Calculated properties

With HSE06, we obtain for In2GaAlAs4 in P3m1 a calculated lowest direct bandgap of 0.730 eV.
With TPSS, we obtain for HfZrV2S8 in P2/m (+4.5% shear strain between [010] and [100]) a net spin moment of 0.2 Bohr magnetons per atom.
With GGA-PBE, we obtain for a 2D form of TlGaSSe a calculated band gap Eg of 0.6 eV.
Calculations on InGaN2 in P3m1 (-1% biaxial strain in the (0001) plane) with GGA-PBEsol yield an energy relative to the unstrained structure of 2.948 meV per atom and an average in-plane normal stress (+ tensile, − compressive) of -3.113 GPa.
Calculations on Mo2CrN3 in Cmc21 (-1.2% biaxial strain in the (001) plane) with AM05 yield a density of states within about 0.4 eV of the Fermi energy of 0.617 states/eV per atom.
Calculations on NbRu2Al in P4/mmm with LDA yield a density of states within about 0.2 eV of the Fermi energy of 0.318 states/eV per atom.
Calculations on SiS2 in Pa-3 with PBE+D3(BJ) yield an E_f of -0.3 eV atom⁻¹. As measured, SiS2 (Ibam) has a formation enthalpy of -250.6 kJ/mol, or -0.8658 eV/atom (298 K).
With PET-OMAD-S (machine-learned potential), we obtain for Ga2PCl in R-3m a lowest optical phonon frequency at Γ (imaginary shown as negative) of 55.50 1/cm.
Calculations on Bi2FeAlO6 in R3 (+1% biaxial strain in the (0001) plane) with r²SCAN (remark: not the ground state) yield an average volume per atom of 12 Å^3/atom.
With GGA-PBEsol, we obtain for Na3H6TaO7 in R3 (+1.6% biaxial strain in the (0001) plane) (remark: doubtful) a directional harmonic mean hole mass ⟨1/mh*⟩⁻¹ of 5.066 m0.
With LDA, we obtain for Cs2Sn2Cl3Br3 in P4mm (-0.8% biaxial strain in the (110) plane) a calculated lowest direct bandgap of 0.602 eV. Measurements on unstrained CsSnCl1.5Br1.5 (alloy, Pm-3m) find a band gap of 2.26 eV (diffuse reflectance).
Calculations on Fe4Pt5Ni7 in P-4m2 (+3% shear strain between [100] and [001]) with GGA-PBEsol yield a density of states within about 0.4 eV of the Fermi energy of 0.902 states/eV per atom, a spin polarisation near the Fermi level of -51.03 %, a maximum site-projected spin moment of 3.024 μB, an energy relative to the unstrained structure of 4.531 meV per atom and a shear stress τ of 3.963 GPa.
Calculations on CaSe2 in I4/mmm with PBEsol+D3 yield a lowest optical phonon frequency at Γ (imaginary shown as negative) of -36.22 1/cm.
With GGA-PBE, we obtain for LaYSc2O6 in P-3m1 (+0.75% biaxial strain in the (0001) plane) a calculated lowest direct bandgap of 3.349 eV.
Calculations on Pb6MgSe7 in R-3m with GGA-PBEsol yield an E_f of -0.6 eV atom⁻¹.
Calculations on Y3AlSi6N8O6 in Cm with GGA-PBEsol yield a D_calc of 4.085 g/cm3, a mean nearest-neighbour (NN) spacing of 1.763 Å, a lattice parameter a of 10.57 Å, a lattice parameter b of 10.69 Å, a unit-cell edge length c of 4.824 Å and an angle β between the conventional lattice vectors a and c of 92.39 deg.
Calculations on Ta2Mo2S5Se3 in Pm (+1.5% shear strain between [100] and [010]) with PBE+D3(BJ) yield a mean nearest-neighbour (NN) spacing of 2.450 Å, a shortest center-to-vertex distance in the Ta coordination polyhedron of 2.426 Å and a maximum first-shell bond length around tantalum of 2.588 Å.
With LDA, we obtain for Al4SbAs3 in P3m1 a lowest optical phonon frequency at Γ (imaginary shown as negative) of 47.69 1/cm.
Calculations on Sn9Pb3O16 in C222 with MACE-MPA-0 (machine-learned potential) yield an average volume per atom of 18 Å^3/atom.
Calculations on In2B2N3Sb in Amm2 with GGA-PBE yield an E_f of 0.2 eV atom⁻¹.
With GGA-PBEsol, we obtain for hcp Tc a calculated band gap Eg of 0.0 eV. Experiment gives it a band gap of 0 eV (hcp, a metal, no gap).
With GGA-PBEsol, we obtain for AlB2 in P6/mmm (+0.75% biaxial strain in the (10-10) plane) a lowest optical phonon frequency at Γ (imaginary shown as negative) of 284.0 1/cm.
With PET-OMat-S (machine-learned potential), we obtain for TiBi in P63/mmc a lowest optical phonon frequency at Γ (imaginary shown as negative) of 97.90 1/cm.
Calculations on TaBGe2 in P3m1 with PET-OMat-S (machine-learned potential) yield a compression modulus of 94 GPa.
With HSE06@PBE, we obtain for YLuO3 in P3m1 (-1% biaxial strain in the (11-20) plane) a calculated lowest direct bandgap of 6.015 eV.
With GGA-PBEsol, we obtain for rock salt YS (at 0.5 GPa) a density of states within about 0.2 eV of the Fermi energy of 0.434 states/eV per atom, an average vF of 9.068 10⁵ m/s, a direction-averaged Drude plasma frequency of 6.991 eV and an orientation-averaged ρλ product of 9.702 10⁻¹⁶ Ω m².
With EAM (force field), we obtain for NiAg in R-3m (+1% biaxial strain in the (11-20) plane) an average volume per atom of 15 Å^3/atom.
Calculations on LiAgP2S6 in C2 (-0.5% biaxial strain in the (010) plane) with GGA-PBEsol yield an average volume per atom of 20 Å^3/atom.
With GGA-PBE, we obtain for monoclinic GaAlO3 in C2/m (+5.4% shear strain between [001] and [010]) (remark: doubtful) a directional harmonic mean hole mass ⟨1/mh*⟩⁻¹ of 4.019 m0.
With MS2, we obtain for a sheet of In3GaS4 (on the lattice of In3GaSe4) (remark: doubtful) a valence band maximum below the vacuum level of 6.4 eV.
With PET-OMAD-S (machine-learned potential), we obtain for a 2D form of SnO (+4% uniaxial strain along a shortest lattice vector) an energy relative to the unstrained structure of 0.198 meV per atom and a uniaxial stress (tension positive) of 0.095 N/m.
With AM05, we obtain for Cr in Im-3m an average volume per atom of 11 Å^3/atom. In experiments on it, the volume is 11.99 Å³/atom (diffraction).